{"compound": "CuAsTe", "space_group": "Pnma, no. 62", "method": "PBE+U+D3", "mean density of states in a window of roughly ±0.4 eV centred on EF [states/eV per atom]": 0.192}
{"compound": "Fe3Mn5Pt8", "space_group": "Amm2", "method": "r²SCAN", "remark": "not the ground state", "mean density of states in a window of roughly ±0.4 eV centred on EF [states/eV per atom]": 0.495, "DOS spin polarization near EF [%]": -32.84, "maximum site-projected spin moment [μB]": 3.974}
{"compound": "Cu2FeSnSe4", "space_group": "Fmm2", "method": "PBEsol", "mean density of states in a window of roughly ±0.4 eV centred on EF [states/eV per atom]": 0.421, "maximum site-projected spin moment [μB]": 3.052}
{"compound": "Al₃PN₄", "space_group": "P3m1, no. 156", "method": "PBE", "remark": "doubtful", "mean density of states in a window of roughly ±0.4 eV centred on EF [states/eV per atom]": 0.121}
{"compound": "InAl₅N₅Sb", "space_group": "P3m1, no. 156", "system": "(0001) in-plane biaxial strain of +2%, no out-of-plane cell relaxation", "method": "PBEsol", "mean density of states in a window of roughly ±0.4 eV centred on EF [states/eV per atom]": 0.135, "total energy per atom referenced to zero strain [meV/atom]": 10.80, "average in-plane stress (tensile positive) [GPa]": 6.091}
{"compound": "TiNbO₄ (titanium niobium oxide)", "space_group": "Pmn2₁, no. 31", "method": "r²SCAN", "remark": "doubtful", "mean density of states in a window of roughly ±0.4 eV centred on EF [states/eV per atom]": 0.411}
{"compound": "W₃VS₈ (tungsten vanadium sulfide)", "space_group": "P6̄m2, no. 187", "method": "LDA", "mean density of states in a window of roughly ±0.4 eV centred on EF [states/eV per atom]": 0.208, "maximum site-projected spin moment [μB]": 0.001}
{"compound": "YFe3", "space_group": "R-3m", "system": "-0.75% uniaxial strain along [0001]", "method": "PBEsol", "mean density of states in a window of roughly ±0.4 eV centred on EF [states/eV per atom]": 1.037, "DOS spin polarization near EF [%]": -11.31, "maximum site-projected spin moment [μB]": 1.939, "total energy per atom referenced to zero strain [meV/atom]": 0.439, "applied uniaxial stress (σ > 0 for tension) [GPa]": -1.509, "experiment": "unstrained YFe3 (R-3m): ordered moment = 1.77 μB (polycrystal, for Fe, 2 K, mean over Fe sites)"}